First-principles data

Within revPBE+D3(BJ), rock-salt CaSe (Fm-3m) (at 3 GPa) is found to have a calculated electronic band gap of 1.95 eV. Experimentally, CaSe (NaCl type, Fm-3m) at ambient pressure has a band gap of 3.85 eV (single crystal, 2 K, indirect, X conduction band to Gamma valence band).
Within HSE06@PBE, w-BN (P6_3mc) (at 2.5 GPa) is found to have a calculated electronic band gap of 6.55 eV. Experimentally, BN (hexagonal, P63/mmc) at ambient pressure has a band gap of 6.4 eV (approximate).
zinc-blende AlP ([111] axis strained uniaxially by +2%) was studied in DFT-PBEsol, where its calculated electronic band gap equals 1.38 eV. In the lab, unstrained AlP (F-43m) shows a band gap of 2.45 eV (300 K, indirect absorption edge).
Within PBE0, orthorhombic PbGe3O8 (Immm) is found to have a calculated electronic band gap of 2.88 eV.